Calculated properties

When Sr<sub>2</sub>SnS<sub>3</sub>F<sub>2</sub> (No. 62) is calculated with PBE+D3, the theoretical bandgap is 2.0 eV. In experiments on Sr2SnS3F2 (orthorhombic), the band gap is 3.06 eV.
We ran r²SCAN+rVV10, corrected for spin-orbit coupling on Pb<sub>2</sub>V<sub>2</sub>O<sub>5</sub>(SeO<sub>3</sub>)<sub>2</sub> (No. 2) and found that its formation energy from the elements is -1.7 eV/atom.
We ran r²SCAN0 on alpha-V2O5 (Pmmn) and found that its theoretical bandgap is 4.7 eV. Experimentally, it has an optical gap of 2.31 eV (powder, diffuse reflectance).
We ran PBEsol, Reuss's bound at 300 K, on the crystal relaxed again in that on hexagonal ReB2 (P63/mmc) and found that its B<sub>0</sub> is 339 GPa. In the lab, it shows a bulk modulus of 334 GPa.
When YCu2 (Imma) is calculated with r²SCAN+rVV10, the elastic stiffness constant C<sub>33</sub> is 127 GPa, the elastic stiffness constant C<sub>44</sub> is 12.6 GPa and the elastic stiffness constant C<sub>66</sub> is 12.6 GPa.
When Cs<sub>2</sub>Hg<sub>3</sub>I<sub>8</sub> (No. 8) is calculated with vdW-DF2, the cell volume per atom is 51 Å³/atom. When it is measured, the volume is 45.23 Å³/atom (294 K, diffraction).
When Rb<sub>3</sub>Sb<sub>2</sub>Br<sub>9</sub> (No. 164) is calculated with r²SCAN+D4, the cell parameter a is 7.815 Å and the c lattice constant is 9.671 Å. When Rb3Sb2Br9 (P-3m1) is measured, a = 7.939, c = 9.718 Å (diffraction).
We ran HSE06 on chalcopyrite copper gallium sulfide and found that its formation energy from the elements is -0.7 eV/atom.